Formula	Space group	Case	Functional	Remark	Result	experiment
Pb3Hg2SSe4	R3m	on the lattice of Cd3Hg2SSe4	BEEF-vdW	doubtful: the gap is so narrow that the bands may be crossed or inverted	theoretical E_g (direct) 0.496 eV	-
wurtzite BP	-	-	PBEsol	-	cell volume per atom 11.5 Å^3/atom	BP (F-43m): volume 11.77 Å³/atom (diffraction)
BaRaCaTeO6	F-43m	-	PBEsol+D3(BJ)	-	formation enthalpy -2.56 eV atom⁻¹	-
FrKI2	R-3m	(0001) plane strained biaxially by +3%	PBEsol	-	static ε_r 6.0	-
MgLaPd2Al	I-4m2	-	TM	-	cell volume per atom 20.2 Å^3/atom	-
Y2AlN3	Immm	+1.6% biaxial strain in the (010) plane	r2SCAN+D3(BJ)-ATM	-	theoretical E_g (direct) 1.559 eV	-
Ta2V2C3	R3m	-	PBEsol	doubtful	e-ph resistivity at 300 K (I ∥ ab) 80.16 μΩ cm; ρ_c (phonon-limited, 300 K) 151.9 μΩ cm; EPC constant λ 0.616; electron mean free path at 300 K 3.505 nm	-
CdHg2Be2O5	R3m	-	r2SCAN+rVV10	doubtful: it includes the strain energy of another functional's geometry	formation enthalpy -1.27 eV atom⁻¹	-
SbSI	P3m1	-	r2SCAN+D3(BJ)	-	theoretical E_g (direct) 1.729 eV	SbSI (phase not stated): smallest direct gap 2.03 eV (thermoabsorption)
Co9Cu2Pd	Immm	-	PBEsol+DMFT	-	long-time d-shell moment in the paramagnet (maximum over sites) 1.269 Bohr magnetons; largest instantaneous d-shell moment m_inst 1.752 Bohr magnetons; quasiparticle mass renormalisation 3.507	-
Ti2Sn	P-62m	-	r2SCAN	-	ρ_0λ along c 23.38 10⁻¹⁶ Ω m²	-
NbVN2	Pmm2	3/3 SL	HSE06	-	cell volume per atom 9.5 Å^3/atom	-
Fe2CrCSn	P4/mmm	under uniaxial strain of -3% in the [001] direction	PBEsol+DMFT	-	long-time d-shell moment in the paramagnet (maximum over sites) 1.179 Bohr magnetons; largest instantaneous d-shell moment m_inst 2.206 Bohr magnetons; quasiparticle mass renormalisation 2.874	-
CaAuHg3	I4mm	-	HSE06	-	average DOS within approximately ±0.2 eV of the Fermi level 0.383 states/eV per atom	-
Na2InPS4	I-42m	-	PBEsol	-	cell volume per atom 23.9 Å^3/atom	-
ordered AlP0.75As0.25	Amm2	-	optB86b-vdW	-	formation enthalpy -0.61 eV atom⁻¹	-
ordered Fe5Si0.5Ge0.5	C2/m	-	PBEsol	-	cell volume per atom 10.9 Å^3/atom	-
Ti2Pt2SnSi	R3m	-	PBEsol	-	cell volume per atom 18.0 Å^3/atom	-
Mg2Zn2S3Se	Pm	under uniaxial strain of +0.8% in the [010] direction	r2SCAN0	-	theoretical band gap E_g 4.43 eV	-
AuInSSe	I212121	-	r2SCAN	doubtful: this method may have relaxed the cell to another structure than the given one	cell volume per atom 26.0 Å^3/atom	-
NbB	Pnma	-	r2SCAN	-	cell volume per atom 11.4 Å^3/atom	NbB (Cmcm): volume 11.39 Å³/atom (diffraction)
WGa2	Cmcm	-	HSE12s	-	compression modulus 183 GPa	-
BaPdAs2	Cmcm	in the BaPdSb2 lattice	HSE06	-	average DOS within approximately ±0.2 eV of the Fermi level 0.387 states/eV per atom	-
Ti3GaN4	Pm-3m	-	r2SCAN	-	crystallographic density D_x 5.806 g/cm3; mean nearest-neighbour distance 2.127 angstrom; unit-cell edge length a 4.255 angstrom; average nearest-neighbor distance around Ga (CN = 6) 2.127 angstrom; average nearest-neighbor distance around Ti (CN = 6) 2.127 angstrom	-
ScIn2AlN4	R3m	(0001) plane strained biaxially by -1%	PET-MAD-S 1.6+D3(BJ) (machine-learned potential)	-	cell volume per atom 10.9 Å^3/atom	-
Ba2CaZn3O3S3	R3	-	optPBE-vdW	-	formation enthalpy -1.99 eV atom⁻¹	-
Mg5TiSn2	C222	-	MACE-MPA-0 (machine-learned potential)	-	modulus of rigidity (Hill average) 22.19 GPa; VRH-averaged elastic modulus E 58.28 GPa; Poisson's ratio (Hill) 0.313; longitudinal wave velocity of the polycrystalline aggregate 4.570 km/s; speed of sound (shear waves, polycrystal) 2.382 km/s; Debye temperature (elastic) 285.0 K	-
GaAl3N3P	Amm2	at 6 GPa	r2SCAN	-	unit-cell edge length a 3.257 angstrom; b-axis lattice constant 6.628 angstrom; lattice constant c 9.109 angstrom; crystallographic density D_x 3.778 g/cm3; mean nearest-neighbour distance 1.961 angstrom; distance from aluminum to the closest atom in its first coordination shell 1.914 angstrom	-
Al2Ti4O11	P-1	-	rVV10	without LO-TO splitting	ω_max(Γ) 943 cm-1	-
TaTiZnGa	I-4m2	-	r2SCAN	-	crystallographic density D_x 9.717 g/cm3; mean nearest-neighbour distance 2.801 angstrom; unit-cell edge length a 3.963 angstrom; lattice constant c 7.921 angstrom; avg. NN distance at the Ta site (12 neighbors) 2.802 angstrom	-
NiIr5	P-6m2	in the NiCu5 lattice	PBEsol	-	average DOS within approximately ±0.2 eV of the Fermi level 0.955 states/eV per atom; unscreened plasma energy averaged over polarisation directions 8.775 eV; intraband plasma energy for polarisation parallel to the basal plane 9.214 eV; c-axis unscreened plasma energy 7.824 eV; direction-averaged ρλ 4.396 10⁻¹⁶ Ω m²; product of resistivity and electron mean free path in the ab plane 4.276 10⁻¹⁶ Ω m²	-
RbPtO6I	P312	-	r2SCAN	-	softest optical mode frequency at q = 0 (negative if unstable) 68.95 cm-1; average ε_∞ 3.701; long-wavelength index of refraction (isotropic average) 1.924; n_e − n_o -0.523	-